First-principles data

crystal & space group & method & result & experiment \\
\hline
hcp Sc & P63/mmc & optB86b-vdW & Sc spin moment 0.00 Bohr magnetons & - \\
C15 ScNi$_2$ & - & LAK & Sc spin moment 0.00 Bohr magnetons; Ni spin moment 0.00 Bohr magnetons & - \\
cubic Laves phase ScCo$_2$ & - & optB86b-vdW & Sc spin moment 0.20 Bohr magnetons; Co spin moment 1.02 Bohr magnetons & - \\
hexagonal Sc$_2$Al & P6$_3$/mmc, #194 & r²SCAN & Sc spin moment 0.31 Bohr magnetons & - \\
C14 ScFe$_2$ & - & B3LYP & Sc spin moment 0.77 Bohr magnetons; Fe spin moment 2.81 Bohr magnetons & - \\
tetragonal Sc$_2$Co & I4/mcm, #140 & rev-vdW-DF2 & Sc spin moment 0.00 Bohr magnetons; Co spin moment 0.00 Bohr magnetons & - \\
hexagonal Sc3In & P63/mmc & LAK & Sc spin moment 0.45 Bohr magnetons & ordered moment = 0.045 μB (for Sc, zero-field magnetization extrapolated to T = 0) \\